DFT results

PBEsol run on (10-10)-oriented Zr3CN2 surface in P-3m1, 11.3 Å film finished: electronic DOS in a window of about ±0.2 eV centered on the Fermi energy = 0.329 states/eV per atom
PBEsol run on (10-10)-oriented Co2Rh surface in P-3m1, 4.5 Å film (remark: doubtful: it includes the strain energy of another functional's geometry) finished: E_surf = 2.94 J m⁻²
r2SCAN run on Zr2SiGeO8 in Pmmm finished: formation energy per atom = -2.83 eV per atom
r2SCAN run on AgScGe in P-62m finished: average volume per atom = 18.4 Å³/atom
PBE0@PBE run on (100)-oriented HgCd4Te5 surface in I-4, 20.5 Å film finished: theoretical direct gap E_g,dir = 1.975 eV [expt.: bulk HgCd4Te5 (alloy, F-43m): band gap 1.05 eV (300 K, optical transmission)]
LDA run on InGaNAs in P3m1, (11-20) surface, 7.1 Å film finished: E_surf = 0.03 J m⁻²
PBE run on (010)-oriented monoclinic HfO2 surface, 10.4 Å film finished: E_surf = 2.46 J m⁻²
PBEsol run on Ni3Pt3Fe2 in Pmm2, neutral missing Fe atom (site 1 of 2), 32-atom cell finished: electronic DOS in a window of about ±0.4 eV centered on the Fermi energy = 0.899 states/eV per atom, spin polarisation of the electronic states near the Fermi level = -38.17 %, net μ_spin per cell = 34.41 μ_B, maximum local spin moment = 3.045 μ_B
PET-OMAD-S (machine-learned potential) run on (010)-oriented VTiSi4 surface in Amm2, 3.5 Å film finished: E_surf = 2.17 J m⁻²
r2SCAN run on BiSbTe3, sheet (remark: doubtful) finished: ionization potential (IP) = 5.29 eV
SevenNet-0+D3(BJ) (machine-learned potential) run on Ga3Al2As5 in Cm, Sn substitutional on Al (site 2 of 2), 1 in 6 finished: ΔE_sub = 0.87 eV
MACE-MPA-0 (machine-learned potential) run on AuAlSn2 in P-3m1, (11-20) surface, 6.8 Å film finished: E_surf = 0.51 J m⁻²
PBE run on CuAgLi4Sb2 in R3m finished: harmonic mean of the directional hole effective masses = 0.104 m_e, modulus of rigidity (Hill average) = 25.98 GPa, Young's modulus (Voigt–Reuss–Hill average) = 66.33 GPa, stiffness matrix element C11 = 101.7 GPa, stiffness matrix element C12 = 29.59 GPa
r2SCAN run on (11-20)-oriented IrAl surface in R-3m, 4.2 Å film (remark: doubtful: it includes the strain energy of another functional's geometry) finished: E_surf = 2.34 J m⁻²
LDA run on (001)-oriented rocksalt TiN surface in Fm-3m, 18.8 Å film finished: E_surf = 1.65 J m⁻²
PBE0 run on ScGa2Al3N6 in C2/m (remark: doubtful: it includes the strain energy of another functional's geometry) finished: ΔE_mix vs. R-3m ScAlN2 and R-3m GaAlN2 = 5.409 meV per atom
PBE0@PBE run on W2ZnCdO8 in P2, neutral missing O atom (site 1 of 4), 24-atom cell finished: theoretical largest eigenvalue gap in the neighborhood of the Fermi level = 3.093 eV, theoretical HOMO-LUMO gap = 3.093 eV
PBE run on ZnMgO2 in P3m1, F substitutional on O (next to 3 Mg and 1 Zn), 1 in 18 finished: theoretical largest eigenvalue gap in the neighborhood of the Fermi level = 1.540 eV, theoretical HOMO-LUMO gap = 0.000 eV [expt.: ZnMgO2 (alloy, P63mc): band gap 4.5 eV (film)]
r²SCAN+D3(BJ)-ATM run on In7GaTeSe7 in P3m1, Sb substituting for Se (site 4 of 7), 1 in 28 (remark: doubtful: it includes the strain energy of another functional's geometry) finished: ΔE_sub = 2.21 eV
PBEsol run on Ga2In3PAs4 in Cm, neutral missing As atom (next to 3 Ga and 1 In), 30-atom cell finished: theoretical HOMO-LUMO gap = 0.000 eV
PET-OMat-S (machine-learned potential) run on (100)-oriented MoFeAs2 surface in Pmn21, 5.0 Å film finished: E_surf = 1.06 J m⁻²
rev-vdW-DF2 run on Ga2AlAs3 in Imm2, (100) surface, 10.1 Å film finished: ionization potential (IP) = 5.21 eV
LDA run on RuB2, (100)-oriented film, about 7 Å thick, with Ir for the outermost Ru finished: E_vac − E_F = 5.52 eV
r2SCAN run on LaZnSbS in P4/nmm, Zr substituting for La, 1 in 8 finished: cell length a = 4.598 Å, c lattice constant = 9.557 Å, average distance from the dopant site to its 4 nearest neighbors = 2.494 Å, per-atom volume change ΔV/V_0 = -1.484 %
r2SCAN run on Al3PAsSb in P3m1, neutral missing Sb atom, 24-atom cell finished: average nearest-neighbor outward relaxation at the defect site = -0.221 Å, maximum displacement of a host atom from its unrelaxed position = 0.444 Å
LAK run on Hf2CN in P4/mmm, S substitutional on N, 25% S finished: electronic DOS in a window of about ±0.4 eV centered on the Fermi energy = 0.230 states/eV per atom
PBEsol run on (100)-oriented ZrSiS surface in P4/nmm, 5.3 Å film (remark: doubtful: it includes the strain energy of another functional's geometry) finished: E_surf = 1.94 J m⁻²
SevenNet-l3i5 (machine-learned potential) run on SnCdLi2Ge2 in R3m, neutral Ge antisite on the Sn site, 24-atom cell, from the pure elements finished: formation enthalpy = 0.24 eV
LDA run on 2H-MoTe2 in P63/mmc, 2D sheet, 3 layers finished: electron affinity = 4.21 eV [expt.: MoTe2 (P63/mmc): electron affinity 4.14 eV (film, 5.6 nm, UPS valence edge combined with the Tauc gap)]
PBEsol run on GeS in R3m, neutral H interstitial, 32-atom cell finished: maximum displacement of a host atom from its unrelaxed position = 0.341 Å
MS2 run on Cd2Ca2SbAsI2 in Fmm2 finished: conduction-band effective mass = 0.22 m_e
PBEsol run on ZrTiN2 in P2/m, Hf substituting for Zr (site 3 of 3), 12.5% Hf finished: electronic DOS in a window of about ±0.4 eV centered on the Fermi energy = 0.369 states/eV per atom